We ran N12 on Sc<sub>2</sub>Sr<sub>3</sub>O<sub>5</sub>Se (P4/mmm) (at the lattice parameters of Sr<sub>3</sub>Sc<sub>2</sub>O<sub>5</sub>Te) and found that its calculated band gap is 2.73 eV. We ran DFT-PBEsol on insoluble anhydrite (CaSO<sub>4</sub>) (-0.8% uniaxial deformation along [100]) and found that its calculated smallest direct gap is 6.604 eV. We ran BEEF-vdW on SnAlTa<sub>6</sub> (Pm-3) and found that its average volume per atom is 18.3 A^3/atom. We ran rVV10 on SnNb<sub>2</sub>S<sub>3</sub>Se<sub>3</sub> (P3m1) and found that its E<sub>f</sub> is -0.72 eV atom⁻¹. When YRhAgZn (F-43m) is calculated with SevenNet-0 (machine-learned potential), the average volume per atom is 18.5 A^3/atom. When ZnBeGe<sub>2</sub>As<sub>4</sub> (I-4) (under +4.5% shear between [100] and [001]) is calculated with DFT-HSE06, the frequency of the lowest Γ-point optical mode (negative values denote imaginary frequencies) is 89.86 cm-1. Experimentally, Ti6O (P-31m) has a volume of 15.43 Å³/atom (diffraction). When Ti6O (P-31m) is calculated with mBEEF, the average volume per atom is 15.2 A^3/atom. We ran rVV10 on PbCaCl<sub>2</sub>I<sub>2</sub> (P-1) and found that its frequency of the lowest Γ-point optical mode (negative values denote imaginary frequencies) is 25.44 cm-1. When ordered In₀.₅Al₀.₂₅Ga₀.₂₅S (I4̄2m) is calculated with DFT-HSE06, the frequency of the lowest Γ-point optical mode (negative values denote imaginary frequencies) is 45.30 cm-1. When NbCuNi6 (Cmmm) (-1% biaxial strain in the (001) plane) is calculated with DFT-r2SCAN, the average DOS within approximately ±0.2 eV of the Fermi level is 0.997 states/eV per atom, the E(ε) − E(0) is 2.436 meV atom⁻¹ and the direction-averaged in-plane stress σ<sub>ip</sub> (positive for tension) is -3.619 GPa. We ran PET-OMat-S+D3(BJ) (machine-learned potential) on BCl (P42/nmc) (at 1 GPa) and found that its frequency of the lowest Γ-point optical mode (negative values denote imaginary frequencies) is 60.55 cm-1. We ran r2SCAN+D3(BJ) on CaCdAsCl (R-3m) and found that its frequency of the lowest Γ-point optical mode (negative values denote imaginary frequencies) is 51.43 cm-1.